DFT results

CdZn$_5$Se$_6$ (space group P31m) by mTASK => computed band gap 2.88 eV [experiment: CdZn5Se6 (alloy, F-43m): band gap 2.43 eV (295 K, free-exciton photoluminescence)]
AgSeO3 (space group P2_1/m, No. 11), +4.5% (001) biaxial strain, out-of-plane dimension fixed by MACE-MPA-0 (machine-learned potential) => lowest optical phonon at the zone centre (negative if imaginary) -324.7 cm⁻¹
chalcopyrite ZnSiAs$_2$, at 2 GPa by r2SCAN (remark: without LO-TO splitting) => top optical phonon 407 cm⁻¹
In$_2$Rh (space group Cmc2$_1$), +1.5% [001] uniaxial strain by r2SCAN => computed band gap 0.00 eV
MoV$_4$ (space group R-3m) by PBEsol => computed band gap 0.00 eV
CrRbS$_2$ (space group R3m), ε$_{biax}$ = +1% in the (10-10) plane by r2SCAN (remark: without LO-TO splitting) => top optical phonon 329 cm⁻¹
Ru$_3$Ti$_2$Ta (space group P4/mmm) by r2SCAN (remark: without LO-TO splitting) => top optical phonon 312 cm⁻¹
WAlO$_4$ (space group Cmmm) by r2SCAN => density 7.653 g/cm³, mean distance to the nearest neighbour 1.896 Å, lattice constant a 6.340 Å, lattice constant b 6.641 Å, lattice constant c 2.833 Å, mean distance from the Al site to its 6 nearest neighbours 1.894 Å [experiment: WAlO4 (C2/m): density 7.69 g/cm³ (single crystal)]
RhIrW$_2$ (space group Cmmm) by PBEsol => longitudinal speed of sound in a polycrystal 5.627 km/s, transverse speed of sound in a polycrystal 3.174 km/s, elastic Debye temperature 430.2 K
Sr$_6$Se$_3$TeS$_2$ (space group C2/m), fixed Ba$_6$Se$_3$TeS$_2$ cell by r2SCAN => lowest optical phonon at the zone centre (negative if imaginary) 21.29 cm⁻¹
Ti$_3$C (space group R-3c) by GFN1-xTB (tight binding) => lowest optical phonon at the zone centre (negative if imaginary) 166.4 cm⁻¹
ThHfCl$_8$ (space group I-4m2), ε$_{biax}$ = +1.5% in the (110) plane by HSE06 => computed smallest direct gap 4.715 eV
CaSr$_3$N$_2$F$_2$ (space group R-3m) by HSE06 => computed band gap 2.51 eV
15R-SiC (space group R3m), -1.6% [11-20] uniaxial strain by HSE06 => computed band gap 2.69 eV [experiment: unstrained SiC (15R, R3m): band gap 3.0 eV (indirect)]
Mg$_3$HgSeTe$_3$ (space group P3m1) by r2SCAN => mean electron mass 0.13 electron masses
AlPt$_2$Mo$_4$Nb (space group P-4m2) by r2SCAN => volume 15.7 Å³ per atom
LuCu4In (space group F-43m), +1.2% biaxial strain in the (001) plane by r2SCAN => volume 15.1 Å³ per atom
GaYO$_2$S (space group P4mm) by PBEsol => static permittivity 12.1
NbOI$_2$ (space group C2/m) by rVV10 => energy of formation -1.63 eV per atom
MgCu$_2$GeTe$_4$ (space group I-4) by HSE06 => computed band gap 0.83 eV
MoTiS$_2$Te$_2$ (space group P-6m2) by HSE06 => net moment 0.01 μB per atom
Nb$_6$TiZr$_2$ (space group Fmmm), at 9 GPa by vdW-DF3-opt2 => volume 17.6 Å³ per atom
AlRbAsH (space group P3m1) by r2SCAN => volume 23.0 Å³ per atom
Hg4Se3Te (space group R3m), -2.4% biaxial strain in the (11-20) plane by Stillinger-Weber (force field) => volume 28.7 Å³ per atom
Al$_4$Ir$_5$Ge (space group P4/mmm), +2% strain along [110], no Poisson relaxation by HSE06 => computed band gap 0.00 eV
AgPS (space group Pnma) by PBEsol => volume 20.1 Å³ per atom
Ag$_2$SeI$_4$ (space group I4/m), fixed Ag$_2$TeI$_4$ cell by r2SCAN+D3(BJ)-ATM => lowest optical phonon at the zone centre (negative if imaginary) 34.14 cm⁻¹, mean electronic relative permittivity 6.277, long-wavelength refractive index (mean over directions) 2.505
TaNa$_3$SSe$_3$ (space group R3m) by r2SCAN => static permittivity 3.2
MoZr$_2$HfN$_4$ (space group P2/m) by PBEsol => volume 11.2 Å³ per atom
InCu$_4$Mg (space group F-43m) by SG4 (remark: without LO-TO splitting) => top optical phonon 316 cm⁻¹
2H-GaAs, ε$_{biax}$ = -1% in the (11-20) plane by r2SCAN => lattice thermal conductivity across the c axis at 300 K 40.39 W/(m K) [experiment: unstrained GaAs (F-43m): thermal conductivity 46 W/(m K) (typical value)]
W$_2$Ti$_2$N$_3$ (space group I4/mmm) by r2SCAN => resistivity at 300 K 21.8 μΩ cm